Calculated properties

Compound & Symmetry & Method & Result & measured \\
\hline
trigonal Mo2Al & P-3m1 & DFT (r2SCAN) & lattice parameter a 4.422 angstrom; c 2.714 angstrom; ρ_calc 7.910 g/cm³; average nearest-neighbor distance 2.663 angstrom & - \\
orthorhombic FeCoNiPt & Pmmm & MVS & total magnetic moment per atom 1.53 Bohr magnetons per atom & FeCoNiPt (alloy, Fm-3m): saturation moment per atom 1.452 μB (50 K, isothermal magnetization) \\